{"compound": "HfWO4", "space_group": "P21", "system": "(001) surface, 10.3 Å film", "method": "HSE06", "theoretical minimum direct energy gap [eV]": 0.198}
{"compound": "ScSbSe2Te", "space_group": "R3m", "system": "nanosheet, 1-layer-thick film", "method": "HSE06", "theoretical minimum direct energy gap [eV]": 1.019}
{"compound": "SbBr3", "space_group": "C2/m", "system": "sheet, 2 layers", "method": "GLLB-SC", "theoretical minimum direct energy gap [eV]": 3.853}
{"compound": "LaOI", "space_group": "P4/nmm", "method": "HSE06", "theoretical minimum direct energy gap [eV]": 4.558, "expt.": "band gap 4.82 eV (powder, diffuse reflectance)"}
{"compound": "ordered In0.5Al0.5N", "space_group": "P3m1", "system": "(11-20) surface plane, thickness t = 8.3 Å", "method": "HSE06@PBE", "theoretical minimum direct energy gap [eV]": 2.110, "expt.": "In0.5Al0.5N (alloy, wurtzite, P63mc): optical gap 2.56 eV (film, sputtered on sapphire, degenerate n-type 10^20-10^21 cm-3, Burstein-Moss shifted)"}
{"compound": "zinc-blende HgSe", "system": "(110) surface plane, thickness t = 11.1 Å", "method": "HSE06+D3(BJ)", "theoretical minimum direct energy gap [eV]": 0.950, "expt.": "bulk HgSe (F-43m): band gap 0.0 eV (zero-gap material)"}
{"compound": "lonsdaleite (C)", "system": "(10-10) surface plane, slab thickness 6.5 Å, H-passivated", "method": "HSEsol", "theoretical minimum direct energy gap [eV]": 3.111, "expt.": "bulk C (diamond, Fd-3m): smallest direct gap 7.4 eV (single crystal, 300 K, type IIa, optical)"}
{"compound": "ordered InSe0.5S0.5", "space_group": "R3m", "system": "nanosheet, layer count 3", "method": "HSE06@PBE", "theoretical minimum direct energy gap [eV]": 1.587}
{"compound": "AlBN2", "space_group": "P3m1", "method": "HSEsol", "theoretical minimum direct energy gap [eV]": 6.563}
{"compound": "ordered Mg0.5Zn0.5Se", "space_group": "R-3m", "method": "HSEsol", "theoretical minimum direct energy gap [eV]": 1.538}
{"compound": "Bi2Sb2SeTe5", "space_group": "Pm", "method": "GLLB-SC", "theoretical minimum direct energy gap [eV]": 0.478}
{"compound": "GaInO3", "space_group": "R-3", "system": "(0001) surface plane, thickness t = 9.3 Å", "method": "HSE06@PBE", "theoretical minimum direct energy gap [eV]": 3.591, "expt.": "bulk GaInO3 (β-Ga2O3 type, C2/m): band gap 3.3 eV (approximate)"}
{"compound": "Ga2S3", "space_group": "Imm2", "method": "LDA", "theoretical minimum direct energy gap [eV]": 1.384, "expt.": "Ga2S3 (monoclinic, Cc): band gap 3.05 eV (single crystal, 300 K, thermoreflectance)"}
{"compound": "TiGeO4", "space_group": "Cmmm", "system": "(010) surface plane, thickness t = 6.4 Å", "method": "GGA-PBEsol", "theoretical minimum direct energy gap [eV]": 1.821}
{"compound": "orthorhombic PbCsBr3", "method": "PW91", "theoretical minimum direct energy gap [eV]": 2.981}
{"compound": "Al2GaAs3", "space_group": "P3m1", "method": "GGA-PBE", "theoretical minimum direct energy gap [eV]": 1.103}
{"compound": "ordered Hf0.5Ti0.5O2", "space_group": "I-4m2", "system": "(100) surface plane, thickness t = 7.8 Å", "method": "HSE03", "theoretical minimum direct energy gap [eV]": 4.626}
{"compound": "SiGe", "space_group": "Pnma", "method": "HSE06", "remark": "doubtful: the step to a band edge, which was taken from another method's bands, may not hold here", "theoretical minimum direct energy gap [eV]": 0.921}
{"compound": "wurtzite InAs", "space_group": "P63mc", "system": "(11-20) surface, 4.3 Å film", "method": "GGA-PBE", "theoretical minimum direct energy gap [eV]": 1.849, "expt.": "InAs (wurtzite, P63mc): band gap 0.44 eV (nanostructure, 300 K, polarized photocurrent spectroscopy)"}
{"compound": "clinopyroxene MgGeO3", "method": "HSE06", "theoretical minimum direct energy gap [eV]": 4.458, "expt.": "MgGeO3 (Pbca): optical gap 5.68 eV (polycrystal, 295 K, diffuse reflectance)"}
{"compound": "α-V2O5", "system": "(010) surface plane, thickness t = 11.5 Å", "method": "PBE+U", "theoretical minimum direct energy gap [eV]": 1.897, "expt.": "bulk V2O5 (Pmmn): smallest direct gap 2.3 eV (powder, diffuse reflectance)"}
{"compound": "GeSi2", "space_group": "C2/c", "system": "(001) surface plane, slab thickness 9.7 Å, H-passivated", "method": "GGA-PBE", "theoretical minimum direct energy gap [eV]": 0.915}
{"compound": "rhombohedral BiI3", "space_group": "R-3", "system": "sheet, 2 layers", "method": "HSE06+D3(BJ)", "theoretical minimum direct energy gap [eV]": 3.156, "expt.": "bulk BiI3 (R-3): smallest direct gap 1.96 eV (single crystal, spectroscopic ellipsometry)"}
{"compound": "diamond-cubic Ge", "space_group": "Fd-3m", "method": "r2SCAN+rVV10", "theoretical minimum direct energy gap [eV]": 0.338}